{"compound": "In5PSb4", "space_group": "No. 160", "method": "TPSS", "remark": "doubtful", "density of states N(E) averaged over approximately EF ± 0.2 eV [states/eV per atom]": 0.042}
{"compound": "Ba2LaNbO6", "space_group": "No. 12", "system": "(100) in-plane biaxial strain of -3%", "observed": "unstrained Ba2LaNbO6 (C2/m): volume = 16.10 Å³/atom (diffraction)", "method": "GGA-PBEsol", "average volume per atom [Å^3/atom]": 15.4}
{"compound": "wurtzite MgTe", "system": "+3% [1-100] uniaxial strain", "method": "r2SCAN+rVV10", "me* [m0]": 0.19}
{"compound": "In2Al3NP4", "space_group": "No. 160", "system": "at p = 4 GPa", "method": "GFN1-xTB (tight binding)", "average volume per atom [Å^3/atom]": 20.7}
{"compound": "In6AlN2As5", "space_group": "Cm", "method": "GGA-PBEsol", "E_f [eV/atom]": -0.08}
{"compound": "YSc3InN5", "space_group": "No. 65", "method": "GGA-PBEsol", "remark": "doubtful: the gap is so narrow that the bands may be inverted", "me* [m0]": 0.28}
{"compound": "B2 TiRu", "space_group": "No. 221", "observed": "a = 3.06 Å", "method": "r²SCAN", "density [g/cc]": 8.548, "mean NN distance [Å]": 2.659, "unit-cell edge length a [Å]": 3.070, "mean distance between the titanium site and the 8 closest atoms [Å]": 2.659}
{"compound": "ZrO2", "space_group": "P42/nmc", "system": "+0.5% uniaxial strain along [001]", "method": "PET-MAD-S 1.6 (machine-learned potential)", "strain-induced change in total energy [meV atom⁻¹]": 0.238, "σ_uniaxial (tensile > 0) [GPa]": 1.371}
{"compound": "YAlSe3", "space_group": "No. 155", "system": "under biaxial strain of -3% in the (0001) plane, other dimensions fixed", "method": "MACE-MPA-0 (machine-learned potential)", "strain-induced change in total energy [meV atom⁻¹]": 21.70, "average in-plane normal stress (+ tensile, − compressive) [GPa]": -5.008}
{"compound": "Cs2ClBr", "space_group": "No. 123", "system": "(001) in-plane biaxial strain of +2.4%", "method": "GGA-PBEsol", "strain component in the direction normal to (001) [%]": -1.066}
{"compound": "Al2AsSb", "space_group": "No. 160", "system": "-4.5% [0001] uniaxial strain", "method": "GGA-PBEsol", "strain-induced change in total energy [meV atom⁻¹]": 17.61, "σ_uniaxial (tensile > 0) [GPa]": -4.685}
{"compound": "rutile (TiO2)", "observed": "bulk modulus = 215 GPa (rutile)", "method": "MACE-MPA-0+D3(BJ) (machine-learned potential)", "B0 [GPa]": 208}